First-principles data

We ran PBEsol on palladium-site vanadium in pyrite-type palladium dinitride (site fraction 1/16) (remark: doubtful) and found that its energy of substitution is -1.2 eV.
When the ZnAuFe(001) surface [No. 129] (slab thickness = 9.5 Å) is calculated with r2SCAN, the DOS near EF (about ±0.2 eV) is 0.439 states/eV per atom, the spin polarisation near the Fermi level is -35.19 % and the largest single-site spin moment (m_max) is 2.831 Bohr magnetons.
When the (010) surface of La3RuSn [P21/m] (7.2 Å film) is calculated with HSE06, the workfunction is 2.2 eV.
When SnV2TaS8 [No. 10] is calculated with rev-vdW-DF2, the DOS near EF (about ±0.4 eV) is 0.570 states/eV per atom, the spin polarisation near the Fermi level is 44.88 % and the largest single-site spin moment (m_max) is 1.305 Bohr magnetons.
When a neutral H interstitial in BaBr2 [P31m] (27-atom cell) is calculated with r2SCAN, the largest host-atom relaxation distance is 0.390 Å.
We ran HSE06 on cadmium-site titanium (Ti(Cd)) in wurtzite cadmium(II) selenide (with 5.56% titanium) and found that its theoretical largest spacing between adjacent energy levels near the Fermi level is 1.276 eV and its largest single-site spin moment (m_max) is 1.578 Bohr magnetons. Measurements on undoped CdSe (wurtzite, P63mc) find a band gap of 1.75 eV (298 K).
We ran r2SCAN on the neutral tin vacancy (V(Sn)) (site 3 of 3) in Sn6Ta6La [No. 191] (periodic cell with 26 atoms) and found that its DOS near EF (about ±0.4 eV) is 0.424 states/eV per atom.
When phosphorus-site germanium (Ge(P)) in In4NP2As [No. 25] (site fraction 1/8) is calculated with HSE12, the DOS near EF (about ±0.4 eV) is 0.111 states/eV per atom.
When the Pd8Ir(001) surface [No. 139] (slab thickness = 7.7 Å) is calculated with BLYP, the theoretical band gap Eg is 0.0 eV.
We ran HSE06 on GaPd6CaSr [No. 8] and found that its volume is 19 Å3/atom.
We ran LDA on the Sn3AuBa(100) surface [No. 107] (slab thickness = 5.0 Å) (remark: doubtful: it includes the strain energy of another functional's geometry) and found that its surface formation energy is 0.7 J m⁻².
We ran r2SCAN on bismuth-site germanium (Ge(Bi)) in VBiZn2O6 [No. 2] (site fraction 1/4) and found that its theoretical largest spacing between adjacent energy levels near the Fermi level is 1.307 eV and its theoretical E_LUMO − E_HOMO is 1.307 eV. Experimentally, undoped VBiZn2O6 (P-1) has a band gap of 2.4 eV (powder, diffuse reflectance).
When Ni7As2Te [No. 139] is calculated with r2SCAN, the lattice parameter along the a axis is 3.831 Å and the c lattice constant is 17.79 Å.
When the Cu2AuMg(100) surface [No. 139] (slab thickness = 3.9 Å) is calculated with HSE06, the DOS near EF (about ±0.2 eV) is 0.356 states/eV per atom.
We ran HSE06 on a slab cut parallel to the (100) plane of ZnCu2Au (about 8 Å thick, with silver in place of the outermost gold) (remark: doubtful) and found that its DOS near EF (about ±0.2 eV) is 0.250 states/eV per atom.
When MoNCl3 (molybdenum(VI) nitride trichloride) [No. 2] is calculated with HISS, the theoretical band gap Eg is 3.2 eV.
When the (100) surface of Cs2RbI3 [Immm] (8.0 Å film) is calculated with SevenNet-0 (machine-learned potential), the surface formation energy is 0.1 J m⁻².
We ran r2SCAN+SOC on the PtCaGeSi2(100) surface [No. 107] (slab thickness = 10.7 Å) and found that its workfunction is 4.1 eV.
We ran PBEsol+D3(BJ) on a sheet of SbInSeTe2 [R3m] (2 layers) (remark: doubtful) and found that its electron affinity χ is 4.1 eV.
When a slab cut parallel to the (100) plane of Zn2Mg2Ca3 (thickness: approx. 11 Å, indexing: ordered cell, substitution: Al for outermost Mg) is calculated with HISS, the workfunction is 3.4 eV.
We ran PBEsol on aluminum-site cadmium (Cd(Al)) (next to 9 Al, 2 Mo and 3 Ru) in Al4RuMo [No. 65] (site fraction 1/24) and found that its DOS near EF (about ±0.4 eV) is 0.821 states/eV per atom.
When the (100) surface of LaRhPdSi2 [I-4m2] (6.2 Å film) is calculated with r2SCAN+SOC (remark: doubtful: it includes the strain energy of another functional's geometry), the surface formation energy is 1.4 J m⁻².
We ran r2SCAN on a neutral tantalum-on-titanium antisite defect (Ta(Ti)) in ordered TiTa2.5Nb0.5 [No. 139] (32-atom cell, μi = μi(pure element)) and found that its defect formation enthalpy ΔHf is -0.2 eV.
We ran r2SCAN on ordered CsAu2As0.5P0.5 [No. 38] and found that its volume is 33 Å3/atom.
When the SnPdAg2F8(110) surface [No. 2] (slab thickness = 3.7 Å) is calculated with vdW-DF2 (remark: doubtful: it includes the strain energy of another functional's geometry), the surface formation energy is 0.1 J m⁻².
When the (10-10) surface of MgCuAs [P63mc] (7.1 Å film) is calculated with r2SCAN+rVV10, the electron affinity χ is 4.3 eV.
When the neutral oxygen vacancy (V(O)) (next to 2 In and 1 Tl) in InTlK2O4 [No. 10] (periodic cell with 32 atoms) is calculated with r2SCAN, the mean radial displacement of the defect's first coordination shell (positive outward) is -0.006 Å and the largest host-atom relaxation distance is 0.467 Å.
When the NiRb2Sb2(100) surface [No. 63] (slab thickness = 11.0 Å) is calculated with HISS+SOC (remark: doubtful: the gap is so narrow that the bands may be crossed or inverted), the theoretical band gap Eg is 0.1 eV.
When Sc substituting for Ti in TiMo4 [R-3m] (1 in 7) is calculated with r2SCAN+SOC, the DOS near EF (about ±0.4 eV) is 0.587 states/eV per atom.
We ran PET-MAD-S 1.6 (machine-learned potential) on Ir3Ti2Ca [No. 123] and found that its elastic stiffness coefficient c44 is 58.63 GPa, its Poisson's ratio (Voigt–Reuss–Hill average) is 0.301, its polycrystalline longitudinal sound velocity is 4.474 km/s, its vt (polycrystal) is 2.386 km/s and its elastic-constant Debye temperature TD is 310.4 K.
We ran MS0 on the (11-20) surface of KTaO3 [R-3] (10.9 Å film) and found that its ionisation energy is 6.5 eV.
We ran PBEsol on ordered CaMg1.5Zn0.5 [No. 194] and found that its elastic stiffness coefficient c33 is 69.35 GPa, its elastic stiffness coefficient c44 is 22.61 GPa, its Poisson's ratio (Voigt–Reuss–Hill average) is 0.233, its polycrystalline longitudinal sound velocity is 5.170 km/s, its vt (polycrystal) is 3.052 km/s and its elastic-constant Debye temperature TD is 344.0 K.